Simulation summary

hybrid DFT (HSE06) gives La2Te3MoO12 (Pnma) a unit cell dimension a of 7.412 Å, a unit-cell edge length b of 11.70 Å and a c of 13.67 Å. When La2Te3MoO12 (Pnma) is measured, a = 7.315, b = 11.711, c = 13.602 Å (293 K, diffraction, on the paper's own axes).
hybrid DFT (HSE06) gives the (11-20) face of HfTa2NbC4 (R3m) (4.8 Å slab) a work function Φ of 3.88 eV.
DFT (r2SCAN) gives the (001) face of YRh4Ge2 (P42/mnm) (9.6 Å slab) a surface formation energy of 2.04 J/m^2.
DFT (r2SCAN) gives Pd substituting for Ir (Pd_{Ir}) in VIrAl2 (Fm-3m) (1 out of 8) a mean density of states in a window of roughly ±0.4 eV centred on EF of 0.381 states/eV per atom, a spin polarisation of the electronic states near the Fermi level of 44.93 %, a total magnetization of the cell of 22.88 μB and a maximum spin magnetic moment on a single atom of 2.390 μB.
DFT (PBEsol) predicts that I substituting for S (IS) (site 1 of 4) in 8H-ZnS (1 out of 32) has a ΔE_sub of 2.49 eV.
r2SCAN+D3(BJ)+SOC predicts that a neutral Ru vacancy (14-fold site) in Ta4WRu3 (I4/mmm) (32-atom cell, from the pure elements) (remark: doubtful: it includes the strain energy of another functional's geometry) has a defect formation enthalpy ΔHf of 2.25 eV.
r2SCAN+rVV10 predicts that the (001) face of NbMoSi (Pnma) (12.0 Å slab) has a mean density of states in a window of roughly ±0.2 eV centred on EF of 0.751 states/eV per atom.
PET-MAD-S 1.6 (machine-learned potential) gives the (001) surface of PtSbAs (P213) (12.4 Å film) a surface formation energy of 1.02 J/m^2.
PET-OMAD-S (machine-learned potential) gives a neutral Au vacancy (site 3 of 5) in PtAu15 (P-6m2) (32-atom cell, Au-rich) a defect formation enthalpy ΔHf of 0.75 eV.
DFT (r2SCAN) predicts that Ta3VW4 (P4/mmm) has an average volume per atom of 16.2 Å^3/atom.
DFT (PBEsol) predicts that the (010) face of Ba2CaNbO6 (C2/m) (8.9 Å slab) has a work function Φ of 5.63 eV.
DFT (r2SCAN) predicts that Bi substituting for Hf (BiHf) (next to 3 C and 3 N) in Hf3Zr2C2N3 (C2/m) (1 out of 9) has a unit cell dimension a of 5.684 Å, a unit-cell edge length b of 3.283 Å, a c of 13.52 Å, a mean distance between the dopant and its 6 nearest neighbours of 2.466 Å and a volume change per atom of 2.695 %.
DFT (PBEsol) predicts that a neutral Zn-on-Ti antisite defect (ZnTi) (site 2 of 4) in Ti9ZnIn2 (P4/mmm) (vs. pure elements, 24 atoms/cell) has a defect formation enthalpy ΔHf of 0.16 eV.
hybrid DFT (HSE06) gives Bi substituting for Sn (BiSn) in Sr2ZrSnO6 (P21/c) (1 out of 4) (remark: doubtful) a total magnetization of the cell of 0.500 μB and a maximum spin magnetic moment on a single atom of 0.092 μB.
DFT (r2SCAN) predicts that the neutral Ru vacancy (VRu) in Ba3LaRu2O9 (P63/mmc) (periodic cell with 30 atoms) has a mean outward displacement of first-shell atoms from the defect site of 0.093 Å and a displacement d_max of the most displaced host atom of 0.595 Å.
SevenNet-l3i5 (machine-learned potential) gives HfZr2TiS2O6 (C2) an average volume per atom of 17.2 Å^3/atom.
DFT (PBEsol) predicts that NaMg2AlS4 (I-42m) has a unit cell dimension a of 6.019 Å, a c of 9.904 Å, a crystal density of 2.099 g/cm^3, an avg. NN distance rNN of 2.362 Å and an average bond length from S to its 4 closest atoms of 2.471 Å.
DD-RSH-CAM predicts that P substituting for O (PO) (3-fold site) in NaLa2C3O9F (P-6m2) (1 out of 27) (remark: doubtful) has a calculated largest energy gap near the Fermi level of 3.655 eV.
r2SCAN+rVV10 predicts that a neutral Sn-on-Se antisite defect (SnSe) (site 4 of 4) in Pb5Sn2Se7 (Immm) (vs. pure elements, 28 atoms/cell) (remark: doubtful: it includes the strain energy of another functional's geometry) has a defect formation enthalpy ΔHf of 2.83 eV.
DFT (r2SCAN) gives a neutral Ag-on-La antisite defect (AgLa) in SrLaAgSe3 (C2/m) (periodic cell with 36 atoms) a calculated largest energy gap near the Fermi level of 1.110 eV and a calculated highest occupied to lowest unoccupied eigenvalue gap of 0.000 eV.
rVV10 gives Bi substituting for Te (BiTe) (site 3 of 3) in Hf2Nb2S5Te3 (Pm) (1 out of 6) (remark: doubtful: the average over energy may be far from the value at the Fermi level itself, and can even change the other way) a mean density of states in a window of roughly ±0.4 eV centred on EF of 0.530 states/eV per atom.
DFT (r2SCAN) predicts that the neutral Ti vacancy (VTi) (next to 6 N) in Ti3TaC2N2 (R-3m) (vs. pure elements, 32 atoms/cell) has a defect formation enthalpy ΔHf of 3.88 eV.
MS-PBEl predicts that IrRh4Al5 (P4/mmm) has a mean density of states in a window of roughly ±0.4 eV centred on EF of 0.301 states/eV per atom.
r2SCAN+SOC gives the (100) surface of La2Rh2Pd (Immm) (6.9 Å film) a calculated Eg of 0.00 eV.
hybrid DFT (HSE06) gives the (110) face of Fe5Pt3PdNi (P4mm) (7.5 Å slab) (remark: doubtful: it includes the strain energy of another functional's geometry) a surface formation energy of 1.92 J/m^2.
DFT (r2SCAN) predicts that Hf3Zr2CN4 (I4/mmm) (remark: doubtful: it includes the strain energy of another functional's geometry) has a ΔEf of -1.84 eV per atom.
SCAN+rVV10 predicts that O substituting for N (ON) in r-BN (1 out of 32) has a ΔE_sub of 1.65 eV.
DFT (r2SCAN) predicts that Cd2STe (Pmc21) has an average volume per atom of 30.0 Å^3/atom.
r2SCAN+rVV10 predicts that the (101) face of Sc3SnO (P4/mbm) (12.7 Å slab) has a work function Φ of 3.04 eV.
PBEsol+SOC gives the (11-20) surface of NaDySe2 (R-3m) (4.1 Å film) a VBM depth below vacuum of 4.89 eV.
HISS predicts that the neutral O vacancy (VO) (next to 2 Ge and 1 Pd) in a sheet of Pd2GeO6 (periodic cell with 27 atoms) (remark: doubtful) has a VBM depth below vacuum of 8.59 eV.
vdW-DF-cx gives Mg6InBi5 (P-1) (remark: doubtful: it includes the strain energy of another functional's geometry) a ΔEf of -0.13 eV per atom.